DFT results

Formula & Symmetry & Case & Theory & Remark & Result & measured \\
\hline
Mn$_{2}$SeTe & No. 187 & -3.6% uniaxial strain along [0001] & LAK & - & net magnetization 0.0 μB per atom & - \\
lutetium tantalate (LuTaO$_{4}$) & No. 115 & - & revPBE & - & volume per atom 12 Å³/atom & LuTaO4 (P2/c): volume = 11.92 Å³/atom (diffraction) \\
Cs$_{2}$MnS$_{2}$ & No. 72 & -1.5% uniaxial strain along [001] & DFT (PBEsol) & - & length of lattice vector a 7.276 Å; cell length b 13.75 Å; unit cell dimension c 6.295 Å; ρ 4.061 g/cm^3; mean nearest-neighbour distance 2.820 Å; shortest Cs–neighbor distance in the first coordination shell 3.441 Å & Cs2MnS2 (Ibam): a = 7.589, b = 13.781, c = 6.414 Å (diffraction, on the paper's own axes) \\
YAl$_{3}$O$_{6}$ & No. 12 & -1.2% biaxial strain in the (001) plane & HSE06@PBE & - & calculated lowest direct band-gap energy E$_{dir}$ 6.525 eV & - \\
ilmenite-type magnesium metastannate & - & - & PBE0@PBE & - & calculated band gap 5.3 eV & MgSnO3 (phase not stated): optical gap = 3.38 eV (film, direct allowed, spray-deposited from 1:1 Mg:Sn solution, annealed at 500 C, Tauc plot) \\
AlNbN2Br2 & Pm & +1% biaxial strain in the (100) plane & PBE0@PBE & - & calculated band gap 3.1 eV & - \\
RuAg$_{2}$Co$_{3}$ & No. 156 & - & MACE-MPA-0 (machine-learned potential) & - & bulk modulus B 155 GPa & - \\
Pb$_{2}$SeTe & No. 166 & +2% biaxial strain in the (0001) plane & PET-MAD-S 1.6 (machine-learned potential) & - & E(ε) − E(0) 3.999 meV per atom; average in-plane normal stress (+ tensile, − compressive) 0.999 GPa & - \\
AgCdN & No. 194 & - & DFT (PBE) & doubtful & DOS near E$_{F}$ (about ±0.2 eV) 0.163 states/eV per atom & - \\
wurtzite AlN & P63mc & on the lattice of GaN & DFT (PBEsol) & - & bulk modulus B 144 GPa & unstrained AlN (wurtzite, P63mc): bulk modulus = 210 GPa (300 K, adiabatic, derived from single-crystal stiffnesses) \\
Ga$_{2}$AsCl & No. 31 & +2% biaxial strain in the (001) plane, other dimensions held & PET-MAD-S 1.6 (machine-learned potential) & without LO-TO splitting & highest phonon wavenumber at q = 0 (without LO–TO splitting) 285 1/cm & - \\
hexagonal close-packed nickel & - & +3% biaxial strain in the (0001) plane & DFT (PBEsol) & - & lowest optical phonon frequency at Γ (imaginary shown as negative) 156.6 1/cm & - \\
yttrium niobate (YNbO$_{4}$) & No. 65 & - & MACE-MPA-0 (machine-learned potential) & - & volume per atom 14 Å³/atom & YNbO4 (C2/c): volume = 12.22 Å³/atom (diffraction) \\
Gd$_{2}$RhCuZn$_{2}$ & No. 62 & - & PBE+U & - & maximum atom-resolved spin moment 6.970 μ_B & - \\
AgIn2 & I4/mmm & at 0.5 GPa & WC & - & DOS near E$_{F}$ (about ±0.2 eV) 0.433 states/eV per atom; ⟨v$_{F}$⟩ 11.50 10⁵ m/s & - \\
MoSSe & No. 187 & +6.75% shear strain between [11-20] and [1-100] & r2SCAN+rVV10 & - & CBM effective mass 0.60 m_0 & - \\
CaNiHg & No. 62 & - & DFT (PBE) & - & maximum atom-resolved spin moment 0.000 μ_B & - \\
Sn$_{2}$SbNbO$_{6}$ & No. 25 & - & DFT (PBE) & - & DOS near E$_{F}$ (about ±0.2 eV) 0.237 states/eV per atom & - \\
indium phosphide (InP) & - & -3% uniaxial strain along [110] & DFT (PBE) & - & E(ε) − E(0) 6.562 meV per atom; uniaxial normal stress (compression negative) -2.667 GPa & - \\
In$_{3}$AlSb$_{3}$As & No. 6 & +1.2% uniaxial strain along [010] & DFT (PBE) & - & length of lattice vector a 7.437 Å; cell length b 4.562 Å; unit cell dimension c 7.806 Å; ρ 5.089 g/cm^3; mean nearest-neighbour distance 2.725 Å; shortest As–neighbor distance in the first coordination shell 2.632 Å & - \\
In$_{3}$GaS$_{4}$ & - & atomically thin sheet & DFT (PBE) & - & calculated band gap 1.7 eV & - \\
perovskite-type rubidium niobate & No. 38 & +1% biaxial strain in the (001) plane & DFT (PBEsol) & - & length of lattice vector a 4.024 Å; cell length b 5.852 Å; unit cell dimension c 5.790 Å; ρ 5.514 g/cm^3; mean nearest-neighbour distance 2.083 Å; shortest Nb–neighbor distance in the first coordination shell 1.867 Å & RbNbO3 (Amm2): a = 3.991, b = 5.822, c = 5.864 Å (300 K, diffraction, on the paper's own axes) \\
MgIr$_{2}$O$_{4}$ & No. 227 & +3% biaxial strain in the (001) plane & HSE06@PBE & - & calculated band gap 2.4 eV & - \\
Ga3O4Cl & P4/mmm & - & DFT (PBEsol) & - & volume per atom 13 Å³/atom & - \\